CdZn3O4 (space group P-43m), on the lattice of MgZn3O4 | HSE06@PBE | computed lowest direct band-gap energy E_dir 2.078 eV; vs expt.: CdZn3O4 (alloy, P63mc): band gap = 2.46 eV (film, near-band-edge luminescence)
zinc-blende GaSb | r2SCAN+D4 | computed lowest direct band-gap energy E_dir 0.494 eV; vs expt.: band gap = 0.68 eV (sphalerite, 298 K)